Computed values

Ba2NiCu in R3m, rhombohedral by DFT (LDA) -> electronic density of states near the Fermi level (within about 0.4 eV) 0.851 states/eV per atom
Li2EuGeS4 in I-42m by DFT (r2SCAN) -> largest local spin magnetic moment μ_spin 6.911 μ_B
HfNbCr4 in F-43m, V substituting for Cr, 1 in 16 by vdW-DF2 -> substitutional energy -0.2 eV
KNb3O8 (potassium triniobate) in Cmcm, orthorhombic, point defect S_{O} (site 4 of 5), 6.25% S-doped by hybrid DFT (HSE06) -> a-axis length 3.774 Å, b 21.61 Å, lattice parameter c 9.259 Å, avg. dopant–NN distance 2.199 Å, volumetric strain based on volume per atom 3.481 %
Mg2HgZn2Se5 in R3m, rhombohedral by DFT-PBEsol -> V/N 25 Å³ per atom
HfNi2Te3 in C2/m, monoclinic by r2SCAN+rVV10 (remark: doubtful: it includes the strain energy of another functional's geometry) -> ΔE_f -0.5 eV/atom
SrSnTeO6 in P312 by hybrid DFT (HSE06) -> calculated electronic band gap 4.7 eV
BaCuSi in P213, Y substituting for Ba, 1 in 8 by DFT (r2SCAN) -> substitutional energy -0.1 eV
SrAuP in Immm, orthorhombic by hybrid DFT (HSE06) (remark: doubtful: it includes the strain energy of another functional's geometry) -> ΔE_f -0.9 eV/atom
IrSi (iridium monosilicide) in P21/c, monoclinic, (1 0 0)-oriented surface, 4.2 Å thick film by DFT (r2SCAN) -> average nearest-neighbor distance 2.358 Å, separation of the film's two opposite outermost atomic planes 2.289 Å, smallest interatomic separation 2.358 Å
BaAlBO3F2 in P63/m, hexagonal, point defect Al_{Ba} (q = 0), cell size N_atoms = 48 by r2SCAN+D4 -> M_tot per cell 1 μ_B, largest local spin magnetic moment μ_spin 0.159 μ_B
MgZrO3 (magnesium zirconate) in R-3, rhombohedral, (11-20)-oriented surface, 8.0 Å thick film by hybrid DFT (HSE06) -> E_vac − E_CBM 2.3 eV
TiNi3Zn2 in P-3m1 by MN15-L -> electronic density of states near the Fermi level (within about 0.4 eV) 0.638 states/eV per atom
ZrBr2I2 in P-1, triclinic, point defect V_{Zr} (q = 0), cell size N_atoms = 30 by PBE0 -> calculated largest gap near E_F 2.470 eV, calculated E_LUMO − E_HOMO 2.470 eV
HgIn2PbBr4 in C2/m, monoclinic by DFT-PBEsol -> ΔE_f -0.7 eV/atom
Na5GaGe2 in P21/m, (001) surface, 8.1 Å film by DFT (r2SCAN) -> E_vac − E_CBM 2.1 eV
Ta3WS7Se in Cm, monoclinic, point defect Sb_{S} (site 2 of 7), 1 in every 21 substituted by r2SCAN+D3(BJ) -> electronic density of states near the Fermi level (within about 0.4 eV) 0.483 states/eV per atom
SrNiCuZn in R3m, rhombohedral by r2SCAN+rVV10 -> electronic density of states near the Fermi level (within about 0.4 eV) 0.477 states/eV per atom
Mn2In3 in P4/m, tetragonal by AM05 (remark: not the ground state) -> magnetic moment 1.5 Bohr magnetons per atom
manganese aluminum boride MAB phase by PBEsol+SOC -> magnetic moment 0.1 Bohr magnetons per atom
inverse Heusler Fe2CoSi in F-43m, cubic by hybrid DFT (HSE06) -> magnetic moment 1.5 Bohr magnetons per atom; vs lab value: saturation moment per atom 1.3 μB (polycrystal, 1.8 K, SQUID magnetometry)
(1 0 0)-oriented RhPt2B surface in Pmmn, orthorhombic, 4.2 Å thick film by DFT (r2SCAN) -> average nearest-neighbor distance 2.044 Å, separation of the film's two opposite outermost atomic planes 2.756 Å, smallest interatomic separation 1.845 Å
InAl4GaSe5S in Cm, monoclinic by r2SCAN+D3(BJ) -> reciprocal of the direction-averaged inverse hole effective mass 0.467 m_e, energy of mixing ΔE_mix (reference states: InGa5Se5S and InAl5Se5S, both in space group Cm) -10.95 meV/atom
La2PtAuZn4 in Amm2, neutral Pt-on-La antisite (next to 3 Au and 10 Zn), 32-atom cell by DFT (r2SCAN) -> electronic density of states near the Fermi level (within about 0.4 eV) 0.500 states/eV per atom
(0 1 0)-oriented La3Pt2NiZnSn2 surface in Amm2, orthorhombic, 19.4 Å thick film by hybrid DFT (HSE06) -> electronic density of states near the Fermi level (within about 0.2 eV) 0.528 states/eV per atom
Ca2Y3LuO8 in Cm, monoclinic by DFT-PBEsol -> V/N 14 Å³ per atom
AuCu in Pm-3m, cubic by optB86b-vdW -> electronic density of states near the Fermi level (within about 0.4 eV) 0.279 states/eV per atom
(0 1 0)-oriented Pb5SSe2Te2 surface in Immm, orthorhombic, 9.3 Å thick film by WC (remark: doubtful: it includes the strain energy of another functional's geometry) -> surface energy σ 0.3 J/m²
WMo2SSe5 in Cm, monoclinic by HSE06+D3 -> a-axis length 16.86 Å, b 3.244 Å, lattice parameter c 6.785 Å, mass density 7.471 g/cm^3, average nearest-neighbor distance 2.468 Å, β angle of the conventional unit cell 105.9 degrees
sulvanite Cu3VS4 by MACE-MPA-0+D3(BJ) (machine-learned potential) -> ΔE_f -0.6 eV/atom
PtZnIn in F-43m, (110) surface, 10.9 Å film by DFT-PBEsol -> electron work function 4.4 eV
ScOCl (scandium oxychloride) in Pmmn, orthorhombic, nanosheet, 1L by rVV10 -> E_vac − E_CBM 4.2 eV